beta-tungsten carbide / HSE / V/N: 10.2 Å3/atom; vs experiment: WC (P-6m2): volume = 10.32 Å³/atom (diffraction)